Computed values

Formula, Space group, Case, expt., Functional, Remark, Result
tetragonal NdZn₂Si₂, I4/mmm, -, -, GGA-PBEsol, -, density of states within about 0.2 eV of the Fermi level 1.466 states/eV per atom; spin polarisation near the Fermi level 70.19 %; largest spin moment on one atom 3.117 μB
Hf2W2N5, C2/m, -, -, GGA-PBEsol, -, density of states within about 0.2 eV of the Fermi level 0.206 states/eV per atom
Ni2InSb, Pmn21, -, -, GGA-PBE, "doubtful: the k-mesh, or the interpolation on it, may be too coarse", density of states within about 0.2 eV of the Fermi level 0.383 states/eV per atom
tetragonal Sr₂PbRuO₆, P4/mmm, -, -, DFT-LDA, -, density of states within about 0.2 eV of the Fermi level 0.423 states/eV per atom; spin polarisation near the Fermi level -31.70 %; largest spin moment on one atom 1.077 μB
cubic nickel beryllide (NiBe), Pm-3m, -, -, GGA-PBE, -, density of states within about 0.2 eV of the Fermi level 0.483 states/eV per atom; mean Fermi velocity 4.176 10⁵ m/s
trigonal hafnium(IV) telluride (HfTe₂), P-3m1, -, -, GGA-PBE, -, density of states within about 0.2 eV of the Fermi level 0.296 states/eV per atom; mean Fermi velocity 5.145 10⁵ m/s
WReS₃Se, -, two-dimensional crystal, -, DFT-LDA, -, density of states within about 0.2 eV of the Fermi level 0.538 states/eV per atom
trigonal Ag₂HgTiO₄, P-3m1, -, -, revPBE, -, density of states within about 0.2 eV of the Fermi level 0.919 states/eV per atom
cubic copper (Cu), Fm-3m, -, melting point = 1356 K (secondary reference point), GGA-PBEsol, -, density of states within about 0.2 eV of the Fermi level 0.297 states/eV per atom; mean Fermi velocity 10.96 10⁵ m/s; melting point 1391 K
rhombohedral Li₄Tl₂CTe, R-3m, cell parameters taken from Li₄Tl₂CSe, -, AM05, -, density of states within about 0.2 eV of the Fermi level 0.256 states/eV per atom
TiTaNbMo3, Cmm2, -, -, DFT-LDA, -, density of states within about 0.2 eV of the Fermi level 0.894 states/eV per atom
super-tetragonal bismuth iron oxide, -, -, -, GGA-PBEsol, not the ground state; doubtful, density of states within about 0.2 eV of the Fermi level 0.303 states/eV per atom; spin polarisation near the Fermi level -30.10 %
tetragonal ThPd₂Si₂, I4/mmm, +0.8% (001) biaxial strain, -, AM05, -, "density of states within about 0.2 eV of the Fermi level 0.441 states/eV per atom; energy relative to the unstrained cell 1.513 meV/atom; mean in-plane stress, positive in tension 1.628 GPa"
TiCrN2, P4/mmm, -2.4% biaxial strain in the (110) plane, -, optB86b-vdW, -, density of states within about 0.2 eV of the Fermi level 0.415 states/eV per atom; mean Fermi velocity 4.673 10⁵ m/s; spin polarisation near the Fermi level 6.08 %; largest spin moment on one atom 2.185 μB
hexagonal niobium monophosphide (NbP), P-6m2, -, -, GGA-PBEsol, -, density of states within about 0.2 eV of the Fermi level 0.250 states/eV per atom; mean Fermi velocity 3.230 10⁵ m/s; shear modulus (Hill average) 120.3 GPa; Young's modulus (Hill average) 300.6 GPa; energy relative to the I41md structure 11.13 meV/atom; Poisson's ratio (Hill average) 0.250
rhombohedral HgGeO₃, R32, at 6 GPa, -, DFT-LDA, doubtful, density of states within about 0.2 eV of the Fermi level 0.028 states/eV per atom